DFT results

We ran PBE on Hf4CN3 (Cmmm) (under biaxial strain of -0.5% in the (001) plane) and found that its computed electronic band gap is 0.00 eV. When GaAl3N4 (Pm) (Pm order with 33% unlike pairs) is calculated with WC, the computed electronic band gap is 3.32 eV. Experimentally, Al0.75Ga0.25N (alloy, wurtzite, P63mc) has a band gap of 5.25 eV (film, 300 K, deep-UV photoluminescence). When Ba2ZrTiO6 (Fm-3m) is calculated with PBEsol+U, the computed electronic band gap is 2.43 eV. As measured, Ba2ZrTiO6 (alloy, Pm-3m) has a band gap of 3.3 eV (diffuse reflectance). We ran LDA (VWN) on SnMgO2 (P4mm) (pressure: 4 GPa) and found that its computed electronic band gap is 0.90 eV. When GeScSbSe2Te2 (I-4m2) (-1.2% uniaxial deformation along [001]) is calculated with r2SCAN, the computed electronic band gap is 0.00 eV. We ran HSE06@PBE on In4P3As (Amm2) and found that its computed electronic band gap is 0.75 eV. When TiCd (P4/nmm) (at the lattice parameters of TiAg) is calculated with WC, the computed electronic band gap is 0.00 eV. We ran vdW-DF2 on InAlSn4As2 (P-6m2) and found that its computed electronic band gap is 0.00 eV.